Within HSE06+D3, C₇BrF₄N (Pna2₁) (under an applied pressure of 1 GPa) is found to have a volume of 13.5 Å³ per atom. Measurements on C7BrF4N (Pna21) at ambient pressure find a volume of 14.34 Å³/atom (180 K, diffraction). Within PBEsol, AuInGeSe2S2 (C2) is found to have a volume of 23.7 Å³ per atom. Ir₂GaB₂ (I4/mmm) was studied in LDA, where its volume equals 11.2 Å³ per atom. FePd₂Zn (I4/mmm) (ferromagnetic alignment) was studied in PBEsol, where its volume equals 13.5 Å³ per atom.